First-principles data

[SOGGA] Cd3ZnTe4 in Pmc21, (110) surface, 8.6 Å film (remark: doubtful: it includes the strain energy of another functional's geometry): surface formation energy = 0.36 J/m²
[HISS] InAlSe₂ in R3m, (112̄0)-oriented surface, film thickness 7.4 Å: VBM depth below vacuum = 5.97 eV
[r²SCAN] YPd₆Zn₅, (010)-oriented slab, thickness ≈ 12 Å, indexed as {110} in the underlying tetragonal cell, Pt substituted for the outermost Pd: vacuum work function = 4.74 eV
[LDA] ZrSnS₂Se₂ in Pmn2₁, free-standing 2D crystal, 3 monolayers (remark: doubtful): E_vac − E_CBM = 6.35 eV
[TPSS] VSiSb in P4/nmm: DOS within ~0.4 eV of E_F = 0.288 states/eV per atom
[LDA] Mg2Cd3SSe4 in R3m, (11-20) surface, 4.2 Å film: surface formation energy = 0.50 J/m²
[MACE-MPA-0 (machine-learned potential)] MnInSn in P4/mbm: formation energy per atom = 0.03 eV atom⁻¹
[PBEsol+DMFT] VIn₃₁ in I4/mmm: largest persistent d-electron local moment in the paramagnet = 3.456 μB, largest instantaneous d-shell moment m_inst = 3.618 μB
[LDA] TiAl3-type Pd3In in I4/mmm, W substituting for Pd (site 2 of 2), 1 in 24 (remark: doubtful: it includes the strain energy of another functional's geometry): energy of substitution = 2.03 eV
[GLLB-SC] K2PtCl6-type K₂SiH₆: theoretical largest energy gap near the Fermi level = 5.002 eV, theoretical ε(lowest unoccupied) − ε(highest occupied) = 5.002 eV
[GGA-PBEsol] Hf₃ZrC₂N₂ in R3m, neutral Hf vacancy (V_Hf) (site 3 of 3), 32-atom supercell, elemental reference states: ΔE_f = 5.98 eV
[HSE06] Cu₂SiS₃ in Fdd2, (010)-oriented surface, film thickness 5.5 Å: theoretical direct gap E_g,dir = 1.655 eV [measured: bulk Cu2SiS3 (Cc): band gap = 2.56 eV (powder)]